Zr3Ti3GaBi2 (space group P-62m), +1.6% biaxial strain in the (0001) plane by GGA-PBEsol => mean atomic volume 20.5 Å³/atom
Zr2WSi2 (space group P4/mbm), +1.6% biaxial strain in the (001) plane by r²SCAN => mean atomic volume 17.3 Å³/atom
tetragonal tantalum nitride (Ta4N5) (space group I4/m, #87), (100)-plane biaxial strain: -2% by r²SCAN => mean atomic volume 10.9 Å³/atom
Pb5HgS6 (space group C2/m), +0.8% biaxial strain in the (001) plane by r²SCAN => mean atomic volume 26.0 Å³/atom
monoclinic zinc nitride (ZnN6) (space group C2, #5) by CHGNet 0.3.0 (machine-learned potential) => mean atomic volume 15.4 Å³/atom
trigonal Mo2SSe3 (space group P3m1, #156), (0001)-plane biaxial strain: -3% by PET-OMat-S+D3(BJ) (machine-learned potential) => mean atomic volume 18.3 Å³/atom
trigonal barium bismuth oxide (BaBi2O6) (space group P-31m, #162), at 7.5 GPa by GGA-PBEsol => mean atomic volume 15.8 Å³/atom
trigonal scandium oxide (Sc2O3) (space group P-3m1, #164) by LDA => mean atomic volume 10.5 Å³/atom [experimental value: Sc2O3 (Ia-3): volume = 11.96 Å³/atom (diffraction)]
monoclinic Bi4S3Te3 (space group Cm, #8), (0001)-plane biaxial strain: +1.5% by rev-vdW-DF2 (remark: doubtful: it relaxed to a cell whose proportions differ from the given one's by over 8%) => mean atomic volume 30.5 Å³/atom
trigonal RhC6N6H3 (space group P-31m, #162), (0001)-plane biaxial strain: +2.4% by r²SCAN => mean atomic volume 13.9 Å³/atom
monoclinic C14H4S12 (space group P2_1, #4), -2.4% uniaxial strain parallel to [100] by PET-MAD-S 1.6+D3(BJ) (machine-learned potential) => mean atomic volume 15.5 Å³/atom [experimental value: unstrained C14H4S12 (P21): volume = 16.21 Å³/atom (210 K, diffraction)]
cubic Rh7Zn intermetallic (space group Fm-3m, #225) by GFN1-xTB (tight binding) => mean atomic volume 14.0 Å³/atom